DFT results

Crystal	Space group	Case	Theory	Remark	Result	expt.
CaLa2CrO6	#148	Cl substituting for O (ClO), 1 in every 18 substituted	rMS-RPBEl	doubtful: the cells may differ in a second way, such as a distortion that only some of them made, so their differences needn't come from the stated change	D(E) averaged from about 0.4 eV below to about 0.4 eV above EF 0.189 states/eV per atom	-
ZrIrSi	-	(100) film, around 13 angstroms thick, outermost silicon swapped out for germanium	optB88-vdW	-	electron work function 4.57 eV	-
CaC2N2S2	#15	Y substituting for Ca (YCa), doped with 25% yttrium	r2SCAN+D3(BJ)-ATM	doubtful	total spin magnetic moment of the cell 0.333 μB; maximum local spin moment 0.060 μB	-
Pd3Bi	#51	(100) surface, 16.4 Å thin film	PBEsol	-	electron work function 4.64 eV	-
Ta4WTiC6	#156	Zr substituting for Ta (ZrTa) (site 2 of 4), 1 in every 16 substituted	PBEsol	-	ΔE_sub -0.40 eV	-
orthorhombic perovskite YInO3	-	-	HSE06	-	unit cell dimension a 5.780 Å; unit-cell parameter b 8.145 Å; cell parameter along the c axis 5.471 Å; crystallographic density Dx 6.491 g/cc; ⟨dNN⟩ 2.162 Å; separation of the closest pair of atoms 2.124 Å	-
Mg4La5Al	#123	(110) surface, 10.9 Å thin film	r2SCAN	-	electron work function 3.11 eV	-
Sr3Zn2Sn4	#12	(010) surface, 9.3 Å thin film	PBEsol	-	electron work function 3.37 eV	-
CsZn4As3	#123	neutral As vacancy defect (VAs) (4-fold site), 32 atoms per supercell	r2SCAN	-	mean radial displacement of the defect's first coordination shell (positive outward) -0.196 Å; greatest distance moved by any host atom 0.200 Å	-
TiPd9Al2	#123	Pt substituting for Pd (PtPd) (site 3 of 4), 1 in every 36 substituted	HSE06	-	ΔE_sub -0.07 eV	-
YLuW2N6	#15	-	SevenNet-l3i5 (machine-learned potential)	-	volume 15.7 Å3/atom	-
InGa2Al3As6	#25	neutral In-on-As antisite defect (InAs) (next to 4 Al), 24-atom supercell, referenced to the pure elements	WC	doubtful: it includes the strain energy of another functional's geometry	formation energy E_f 3.34 eV	-
β-MgAgSb	-	-	MACE-MPA-0 (machine-learned potential)	-	volume 22.4 Å3/atom	MgAgSb (I-4c2): volume 22.27 Å³/atom (diffraction)
CsCl-type VRu	-	Cr substituting for vanadium (Cr(V)), doped with 6.25% chromium	optB86b-vdW	-	D(E) averaged from about 0.4 eV below to about 0.4 eV above EF 1.389 states/eV per atom; spin polarization around the Fermi energy 7.46 %; total spin magnetic moment of the cell 5.097 μB; maximum local spin moment 2.508 μB	-
La2Bi2O4I3Br	I4mm	-	HSE06+D3	-	crystallographic density Dx 6.709 g/cc; ⟨dNN⟩ 2.689 Å; unit cell dimension a 5.705 Å; cell parameter along the c axis 18.56 Å; mean nearest-neighbour (NN) distance of iodine for a coordination number of 17 3.886 Å; mean nearest-neighbour (NN) distance of bromine for a coordination number of 17 3.802 Å	-
ZnSiO3	#30	Mg substituting for Zn (MgZn), 1 in every 8 substituted	PBEsol	-	unit cell dimension a 4.968 Å; unit-cell parameter b 7.201 Å; cell parameter along the c axis 4.846 Å; mean distance between the dopant and its 6 nearest neighbours 2.102 Å; relative change in volume per atom -0.137 %	-
Zn2SiGeAs4	Ama2	-	SevenNet-l3i5 (machine-learned potential)	-	bulk modulus 58 GPa	-
NaBa4B3N6	Im-3m	P substituting for N, 1 in 12	HSE06	-	calculated largest gap near EF 3.102 eV; calculated energy gap between occupied and unoccupied states 3.102 eV	-
PbMn2Br6	#12	sheet, 1L	HSE06+D3(BJ)	-	maximum local spin moment 4.664 μB	-
MgRh4ZnGa2	#123	Hg substituting for Zn (HgZn), 1 in every 4 substituted	r2SCAN	-	unit cell dimension a 4.281 Å; cell parameter along the c axis 6.045 Å; mean distance between the dopant and its 8 nearest neighbours 2.671 Å; relative change in volume per atom 1.869 %	-
WAlO4	#12	P substituting for O (PO) (site 1 of 3), doped with 6.25% phosphorus	PBEsol	doubtful	total spin magnetic moment of the cell 0.500 μB; maximum local spin moment 0.087 μB	-
SrPd4Ag	#216	-	LDA	-	D(E) averaged from about 0.4 eV below to about 0.4 eV above EF 0.624 states/eV per atom	-
Te2SeO7	-	Bi substituting for Te (BiTe) in a sheet, 1 in every 8 substituted	HSE06	-	electron affinity (EA) 7.71 eV	-
Fe3PtNi2	Pmma	(100) surface, 3.6 Å film	PBEsol	-	⟨dNN⟩ 2.402 Å; vertical distance between the film's topmost and bottommost nuclei 1.995 Å; separation of the closest pair of atoms 2.335 Å	-